KCuZrSe3 in Cmcm by derived from perturbation theory for the dielectric response (r²SCAN) => largest principal refractive index 3.39, max. principal BEC of Zr 8.39 e
YAu2Cd in Fm-3m by r2SCAN => ρ 11.89 g cm⁻³, energy relative to the most stable decomposition products -25 meV per atom, cohesive energy (E_coh) 3.73 eV/atom, DOS(EF) 0.48 per eV per atom
CsGdS2 in R-3m by r²SCAN+rVV10 => heat of formation -2.14 eV/atom
Y2O2(O2) in P2_1/c by r²SCAN+rVV10 => ρ 5.21 g cm⁻³, cohesive energy (E_coh) 6.62 eV/atom
K2MgGeCl6 in Fm-3m by HSE06 => theoretical lowest direct bandgap 4.39 eV
Ba3GeS5 in Pnma by r²SCAN+rVV10 => ρ 4.34 g cm⁻³, energy relative to the most stable decomposition products -8 meV per atom, cohesive energy (E_coh) 4.81 eV/atom [observed: density = 4.329 g/cm³ (orthorhombic, single crystal, calculated from lattice parameters, X-ray)]
MgAlB4 in P6/mmm by LDA => TD-DFT optical penetration depth δp at λ = 30.4 nm 92.2 nm, TD-DFT optical penetration depth δp at λ = 58.4 nm 12.1 nm, 30.4 nm reflectivity calculated with time-dependent DFT 0.42 %, 58.4 nm reflectivity calculated with time-dependent DFT 26.3 %
TiFeSi in P-62m by r2SCAN => volume 13.2 Å³ per atom [observed: TiFeSi (Ima2): volume = 13.23 Å³/atom (diffraction)]
Y2ZnON2 in R-3m, temperature: 300 by Boltzmann equation in PET-MAD, on a structure that the potential relaxed and DFT didn't => wave-like tunneling fraction of κL at 300 K from the Boltzmann transport equation with a machine learning potential 3 %, four-phonon scattering fraction for heat-carrying phonons at 300 K (BTE, MLIP) 7 %, Λ50 at 300 K (phonon BTE, MLIP) 13.7 nm
Cd3Ga4MoO12 in Ia-3 by r2SCAN => ρ 6.38 g cm⁻³, energy relative to the most stable decomposition products 69 meV per atom, cohesive energy (E_coh) 4.53 eV/atom
aluminum hydride (AlH3) in R-3c by at 0 K, the Pockels tensor => maximum clamped Pockels coefficient r^S 0.00 pm/V, maximum clamped electro-optic figure of merit n³r/ε (ε along the field) 0.00 pm/V, highest clamped EO figure of merit n³r 0.00 pm/V
NaGeBrF2 in P2_1/m by r2SCAN => magnetic moment per atom 0.00 Bohr magnetons per atom
ZnZrTe in P4/nmm by r²SCAN+rVV10 => volume 21.7 Å³ per atom
K3BP2 in C2/c by r²SCAN+rVV10 => heat of formation -0.48 eV/atom
sodium nickel fluoride (NaNiF3) in Pm-3m by r²SCAN+U => ρ 3.77 g cm⁻³, energy relative to the most stable decomposition products 69 meV per atom
titanium(III) oxide (Ti2O3) in P-4m2 by r²SCAN+rVV10 => width of the hyperbolic energy window 0.00 eV, chroma 21, CIE L* 74, a* (+ red, − green) -2, CIELAB yellow-blue coordinate b* 21, solar absorptance αs (flat surface) 54 %
zirconium nitride chloride (ZrNCl) in R-3m by HSE06+D3 => heat of formation -2.07 eV/atom
CaHf2TiN4 in R-3m, wavelength: 633, thickness: 10 by r2SCAN => minimum ħω_p over polarizations 2.63 eV, reflectance at 633 nm 52 %, localised surface plasmon Q factor (−ε1/ε2) for 633 nm light 0.75, CIE L* 67, a* (+ red, − green) 10, CIELAB yellow-blue coordinate b* 34
RaAcPtAu3 in P3m1 by anisotropic Eliashberg theory in PBEsol => critical temperature within the anisotropic Migdal–Eliashberg formalism 0.2 K
InAlS2 in I4/mcm by HSE06 => theoretical lowest direct bandgap 0.61 eV
Sr2Mg3Zn in P63/mmc by r2SCAN => ρ 3.04 g cm⁻³, energy relative to the most stable decomposition products 25 meV per atom, cohesive energy (E_coh) 1.82 eV/atom, DOS(EF) 0.56 per eV per atom
SrCuSn3 in I4mm by r2SCAN => magnetic moment per atom 0.00 Bohr magnetons per atom
Th3Sb4 in I-43d by r2SCAN => ρ 9.27 g cm⁻³, energy relative to the most stable decomposition products -85 meV per atom, cohesive energy (E_coh) 5.09 eV/atom
In2(BF4)F in P-1 by r²SCAN with independent particles and HSE06's gap, where absorption reaches 1 per μm (remark: by direct transitions alone, 0.17 eV above the indirect gap) => threshold energy hν for an absorption coefficient of 1 per micron 3.59 eV